According to DFT-PBEsol, ReAlGe (P4/nmm) has a density of 11.12 g/cm³, a mean distance to the nearest neighbour of 2.614 Å, a lattice constant a of 3.236 Å, a lattice constant c of 8.155 Å and a mean distance from the Ge site to its 10 nearest neighbours of 2.672 Å.
According to DFT (r2SCAN), C5Si4Sn (No. 44) has a density of 4.274 g/cm³, a mean distance to the nearest neighbour of 1.904 Å, a lattice constant a of 3.166 Å, a lattice constant b of 15.91 Å, a lattice constant c of 4.490 Å and a mean distance from C to its 4 nearest neighbours of 1.949 Å.
According to DFT (r2SCAN), Al6C6Ca2Mg (No. 162) has a density of 2.994 g/cm³, a mean distance to the nearest neighbour of 2.149 Å, a lattice constant a of 5.945 Å, a lattice constant c of 6.133 Å, a mean distance from Mg to its 12 nearest neighbours of 2.801 Å and a mean distance from Ca to its 12 nearest neighbours of 2.812 Å.
At the DFT (r2SCAN) level, Hf3Pd (No. 123) shows a density of 13.37 g/cm³, a mean distance to the nearest neighbour of 2.925 Å and a mean distance from Hf to its 14 nearest neighbours of 3.192 Å.
According to DFT (r2SCAN), HfN4TaTi2 (No. 25) has a density of 10.28 g/cm³, a mean distance to the nearest neighbour of 2.160 Å, a lattice constant a of 2.999 Å, a lattice constant b of 5.291 Å, a lattice constant c of 5.204 Å and a mean distance from the Ta site to its 6 nearest neighbours of 2.187 Å.
At the hybrid DFT (HSE06) level, La2MoN6W (No. 6) shows a density of 8.169 g/cm³, a mean distance to the nearest neighbour of 1.982 Å, a lattice constant a of 5.678 Å, a lattice constant b of 3.910 Å, a lattice constant c of 5.875 Å and a β of the conventional cell of 90.77 °.
According to DFT-PBEsol, GeS2Se2Sn (No. 5) has a density of 4.676 g/cm³, a mean distance to the nearest neighbour of 2.363 Å, a lattice constant a of 7.456 Å, a lattice constant b of 8.895 Å, a lattice constant c of 4.891 Å and a β of the conventional cell of 115.1 °.
At the DFT (r2SCAN) level, Co3Ga2V (No. 65) shows a density of 8.666 g/cm³, a mean distance to the nearest neighbour of 2.435 Å and a mean distance from V to its 14 nearest neighbours of 2.626 Å.
At the r²SCAN+D3(BJ) level, InSbSeTe2 (C2/m) shows a density of 6.226 g/cm³, a mean distance to the nearest neighbour of 2.842 Å, a lattice constant a of 20.21 Å, a lattice constant b of 4.145 Å, a lattice constant c of 7.315 Å and a β of the conventional cell of 96.39 °.
According to DFT (r2SCAN), Cd3In2N8P2Zn (No. 1) has a density of 6.479 g/cm³, a mean distance to the nearest neighbour of 1.846 Å, a lattice constant a of 5.438 Å, a lattice constant b of 5.877 Å, a lattice constant c of 6.466 Å and a mean distance from Zn to its 4 nearest neighbours of 2.072 Å.
According to DFT (r2SCAN), LaMgPd2Si (No. 119) has a density of 6.779 g/cm³, a mean distance to the nearest neighbour of 2.686 Å, a lattice constant a of 4.276 Å, a lattice constant c of 10.83 Å and a mean distance from the Si site to its 8 nearest neighbours of 2.777 Å.
At the DFT (r2SCAN) level, cubic cadmium peroxide shows a density of 6.394 g/cm³, a mean distance to the nearest neighbour of 1.760 Å, a lattice constant a of 5.313 Å and a mean distance from the Cd site to its 6 nearest neighbours of 2.309 Å. As measured, it has a = 5.27 Å (pyrite type).
At the DFT (r2SCAN) level, AlTa2Zn (No. 139) shows a density of 11.62 g/cm³, a mean distance to the nearest neighbour of 2.784 Å, a lattice constant a of 3.938 Å, a lattice constant c of 8.371 Å and a mean distance from the Zn site to its 12 nearest neighbours of 2.844 Å.
At the DFT (r2SCAN) level, BeCd2SeTe2 (No. 156) shows a density of 5.471 g/cm³, a mean distance to the nearest neighbour of 2.536 Å, a lattice constant a of 4.313 Å, a lattice constant c of 10.70 Å and a mean distance from the Be site to its 4 nearest neighbours of 2.499 Å.
At the DFT (r2SCAN) level, MgMoO4 (magnesium molybdate) (No. 88) shows a density of 4.677 g/cm³, a mean distance to the nearest neighbour of 1.851 Å, a lattice constant a of 4.918 Å, a lattice constant c of 10.82 Å and a mean distance from the Mg site to its 8 nearest neighbours of 2.260 Å.
At the DFT (r2SCAN) level, CsLi2O4V (No. 121) shows a density of 3.692 g/cm³, a mean distance to the nearest neighbour of 1.979 Å, a lattice constant a of 5.563 Å, a lattice constant c of 7.607 Å and a mean distance from the Cs site to its 4 nearest neighbours of 2.781 Å.
According to DFT (r2SCAN), YVO4 (I41/amd) has a density of 4.229 g/cm³, a mean distance to the nearest neighbour of 1.810 Å, a lattice constant a of 7.131 Å, a lattice constant c of 6.297 Å and a mean distance from Y to its 8 nearest neighbours of 2.370 Å. Experimentally, it has a density of 4.23 g/cm³ (single crystal, 300 K) and a = 7.12, c = 6.29 Å (zircon).
According to DFT-PBEsol, Bi2K2O5 (No. 1) (remark: doubtful) has a density of 5.400 g/cm³, a mean distance to the nearest neighbour of 2.190 Å, a lattice constant a of 5.845 Å and a lattice constant b of 6.090 Å.
According to DFT (r2SCAN), Ag3Cu (No. 139) has a density of 10.11 g/cm³, a mean distance to the nearest neighbour of 2.821 Å, a lattice constant a of 3.989 Å, a lattice constant c of 7.989 Å and a mean distance from the Ag site to its 12 nearest neighbours of 2.822 Å.
According to hybrid DFT (HSE06), HMgRaSb (No. 156) has a density of 5.714 g/cm³, a mean distance to the nearest neighbour of 2.365 Å, a lattice constant a of 4.807 Å, a lattice constant c of 5.417 Å and a mean distance from the Sb site to its 3 nearest neighbours of 2.825 Å.
According to DFT (r2SCAN), Hg2PbSSe2 (P3m1) has a density of 7.038 g/cm³, a mean distance to the nearest neighbour of 2.679 Å, a lattice constant a of 4.345 Å, a lattice constant c of 23.04 Å and a mean distance from the Pb site to its 4 nearest neighbours of 2.917 Å.
According to DFT-PBEsol, CGe3Si3Zr (No. 38) has a density of 5.208 g/cm³, a mean distance to the nearest neighbour of 2.277 Å, a lattice constant a of 2.983 Å, a lattice constant b of 7.842 Å, a lattice constant c of 11.05 Å and a mean distance from the Zr site to its 4 nearest neighbours of 2.806 Å.
According to DFT (r2SCAN), B1 calcium oxide has a density of 3.348 g/cm³, a mean distance to the nearest neighbour of 2.405 Å, a lattice constant a of 4.809 Å and a mean distance from Ca to its 6 nearest neighbours of 2.405 Å. Experimentally, CaO (Fm-3m) has a density of 3.32 g/cm³ (lime, cubic) and a = 4.8 Å (sodium chloride structure, 298 K).
According to DFT (r2SCAN), Ag2O4Rb2Th (No. 12) has a density of 6.445 g/cm³, a mean distance to the nearest neighbour of 2.222 Å, a lattice constant a of 13.39 Å, a lattice constant b of 3.809 Å, a lattice constant c of 9.565 Å and a β of the conventional cell of 133.8 °.
At the DFT-PBEsol level, AsPSc2Se6Te2 (No. 1) shows a density of 4.744 g/cm³, a mean distance to the nearest neighbour of 2.398 Å, a lattice constant a of 5.561 Å, a lattice constant b of 5.900 Å, a lattice constant c of 9.891 Å and a mean distance from the Sc site to its 4 nearest neighbours of 2.707 Å.
At the DFT (r2SCAN) level, In3P2 (No. 164) shows a density of 5.472 g/cm³, a mean distance to the nearest neighbour of 2.794 Å, a lattice constant a of 4.562 Å, a lattice constant c of 6.842 Å and a mean distance from the P site to its 7 nearest neighbours of 2.905 Å.
According to DFT-PBEsol, FeCo5 (P-62m) has a density of 9.234 g/cm³, a mean distance to the nearest neighbour of 2.452 Å, a lattice constant a of 4.260 Å, a lattice constant c of 4.010 Å, a mean distance from Co to its 12 nearest neighbours of 2.458 Å and a mean distance from Fe to its 12 nearest neighbours of 2.462 Å.
According to DFT (r2SCAN), AuCu3In2 (No. 38) has a density of 10.77 g/cm³, a mean distance to the nearest neighbour of 2.700 Å, a lattice constant a of 4.363 Å, a lattice constant b of 3.203 Å, a lattice constant c of 13.62 Å and a mean distance from the Cu site to its 12 nearest neighbours of 2.832 Å.
At the DFT (r2SCAN) level, BeS4Te2Zn5 (No. 156) shows a density of 4.635 g/cm³, a mean distance to the nearest neighbour of 2.360 Å, a lattice constant a of 3.931 Å, a lattice constant c of 19.26 Å and a mean distance from the Be site to its 4 nearest neighbours of 2.422 Å.
According to DFT (r2SCAN), CuLaN (No. 131) has a density of 6.967 g/cm³, a mean distance to the nearest neighbour of 2.132 Å, a lattice constant a of 3.784 Å, a lattice constant c of 7.207 Å and a mean distance from the Cu site to its 2 nearest neighbours of 1.892 Å.
At the DFT (r2SCAN) level, AuLiSn (No. 194) shows a density of 9.200 g/cm³, a mean distance to the nearest neighbour of 2.824 Å, a lattice constant a of 4.698 Å, a lattice constant c of 6.093 Å and a mean distance from the Li site to its 12 nearest neighbours of 3.100 Å. In the lab, it shows a = 4.671, c = 6.037 Å (diffraction).
At the DFT (r2SCAN) level, AgF3 (silver trifluoride) (No. 182) shows a density of 5.017 g/cm³, a mean distance to the nearest neighbour of 2.050 Å, a lattice constant a of 5.042 Å, a lattice constant c of 4.957 Å and a mean distance from the Ag site to its 6 nearest neighbours of 2.050 Å.